Computed values

Q: What does r2SCAN meta-GGA give for FeY₂₀Si₁₁ in Amm2?
A: The volume is 24.8 Å³/atom.

Task: estimate the r2SCAN+rVV10 result for SrCu2Ga in R-3m.
Answer: volume 20.4 Å³/atom
In the lab, SrCu2Ga (R-3m) shows a volume of 20.96 Å³/atom (diffraction).

Task: estimate the r2SCAN meta-GGA result for Hf4C3Sb in P63/mmc.
Answer: volume 14.8 Å³/atom

Task: estimate the r2SCAN+rVV10 result for InRbO₂ in R-3m.
Answer: volume 15.3 Å³/atom